Calculated properties

rhombohedral magnesium nickel titanium oxide MgNiTi$_2$O$_6$ (R3, #146)
functional: revPBE
net magnetic moment μ: 0.20 μB per atom

hexagonal SiC (silicon carbide) (P6$_3$/mmc, #194)
functional: GFN1-xTB (tight binding)
atomic volume: 17.4 Å³ per atom
experiment: SiC (R3m): volume = 10.33 Å³/atom (diffraction)

rhombohedral tantalum niobium carbide TaNbC$_2$ (R-3m, #166), +1.2% biaxial strain in the (0001) plane
functional: PBEsol+SOC
density of states N(E) averaged over approximately E$_F$ ± 0.2 eV: 0.359 states/eV per atom
mean Fermi velocity ⟨v$_F$⟩: 7.037 10⁵ m/s

monoclinic cadmium zinc oxide CdZn$_5$O$_6$ (Cm, #8), +0.8% uniaxial strain along [001]
functional: DFT (PBEsol)
total energy per atom referenced to zero strain: 0.199 meV/atom
uniaxial stress σ (positive in tension): 0.721 GPa

trigonal indium gallium selenide InGa$_3$Se$_4$ (P3m1, #156), +2% biaxial strain in the (0001) plane
functional: r2SCAN+rVV10
directionally averaged hole effective mass (harmonic mean): 0.223 m0
total energy per atom referenced to zero strain: 6.942 meV/atom
mean biaxial stress (tension positive): 2.089 GPa

tetragonal YNbO$_4$ (yttrium niobate) (P-4m2, #115)
functional: revTPSS
remark: doubtful
electron band mass: 0.59 m0

brucite-type H$_2$NiO$_2$
functional: rVV10
isotropic shear modulus μ (Hill approximation): 40.31 GPa
Young's modulus (Voigt–Reuss–Hill average): 100.8 GPa
C$_{11}$: 170.0 GPa
C$_{12}$: 69.85 GPa
C$_{13}$: 30.60 GPa
C$_{33}$: 73.10 GPa

CoFePt6 (I4/mmm)
functional: r2SCAN meta-GGA
net magnetic moment μ: 0.00 μB per atom

rhombohedral cadmium mercury selenide CdHgSe$_2$ (R3m, #160)
functional: r2SCAN meta-GGA
heat of formation: -0.49 eV/atom

SnGeTe2 (Cm), -1% biaxial strain in the (100) plane
functional: DFT (PBEsol)
atomic volume: 28.1 Å³ per atom

orthorhombic Mg$_2$Cd$_2$Se$_3$Te (Pmm2, #25)
functional: DFT (PBE)
theoretical VBM–CBM gap: 1.01 eV

perovskite-type RbNbO3 (Amm2)
functional: DFT (PBEsol)
remark: without LO-TO splitting
highest Γ-point phonon frequency: 593 cm⁻¹

trigonal mercury zinc selenide HgZnSe$_2$ (P3m1, #156), +1.5% shear strain between [11-20] and [1-100]
functional: Stillinger-Weber (force field)
minimum optical phonon frequency ω$_{min}$ at the Γ point (imaginary modes negative): 56.14 cm⁻¹

rhombohedral barium iron boride BaFe$_{12}$B$_6$ (R-3m, #166)
functional: DFT (PBE)
maximum spin magnetic moment on a single atom: 2.130 μB

orthorhombic Ti$_2$CN (Pmmn, #59), -0.8% uniaxial strain along [010]
functional: GFN1-xTB (tight binding)
atomic volume: 9.5 Å³ per atom

cubic cesium rubidium tin iodide CsRbSnI$_6$ (F-43m, #216)
functional: optB88-vdW
compression modulus: 16 GPa